{"formula": "InYb3C", "sg": "Pm-3m", "xc": "BEEF-vdW", "volume [Å3/atom]": 26}
{"formula": "Cr2Ca3O7", "sg": "I4/mmm", "xc": "CHGNet 0.3.0 (machine-learned potential)", "remark": "not the ground state", "volume [Å3/atom]": 12}
{"formula": "Cu4Ni2SiGeO10", "sg": "Cm", "case": "+2.25% uniaxial strain along [001]", "xc": "GGA-PBEsol", "remark": "doubtful: two programs disagree under PBEsol", "D(E) averaged from about 0.4 eV below to about 0.4 eV above EF [states/eV per atom]": 0.353}
{"formula": "B3 HfN", "xc": "revTPSS", "volume [Å3/atom]": 15, "measured": "HfN (Fm-3m): volume 11.53 Å³/atom (diffraction)"}
{"formula": "GaInP2", "sg": "P3m1", "case": "(0001) biaxial strain, ε∥ = +3%, ε⊥ = 0", "xc": "HSE", "mean nearest-neighbour (NN) spacing [Å]": 2.468, "minimum distance from Ga to its nearest neighbors [Å]": 2.392, "longest Ga bond length in the first coordination shell [Å]": 2.491}
{"formula": "CdZn5S2Se4", "sg": "P1", "xc": "HSE", "calculated direct band gap [eV]": 2.478}
{"formula": "ZnBeO2", "sg": "I-42d", "xc": "BEEF-vdW", "Hill shear modulus [GPa]": 83.43, "Hill-averaged Young's modulus [GPa]": 213.5, "C11 [GPa]": 250.4, "C12 [GPa]": 129.1, "C13 [GPa]": 127.6}
{"formula": "CaCu2SiS3Se", "sg": "Cm", "xc": "revTPSS", "remark": "doubtful: it includes the strain energy of another functional's geometry", "formation energy from the elements [eV atom⁻¹]": -0.8}
{"formula": "Li2SiSe3", "sg": "Cmc21", "xc": "PET-OMAD-S (machine-learned potential)", "formation energy from the elements [eV atom⁻¹]": -0.9}
{"formula": "AlGaIn2Sb4", "sg": "Amm2", "xc": "GGA-PBEsol", "formation energy from the elements [eV atom⁻¹]": -0.1}
{"formula": "Re3Ge", "sg": "Pm-3n", "xc": "HSE", "remark": "without LO-TO splitting", "maximum zone-center phonon frequency (no LO-TO splitting) [cm⁻¹]": 217}
{"formula": "Pb2SnCdTe4", "sg": "C2/m", "xc": "GGA-PBEsol", "formation energy from the elements [eV atom⁻¹]": -0.3}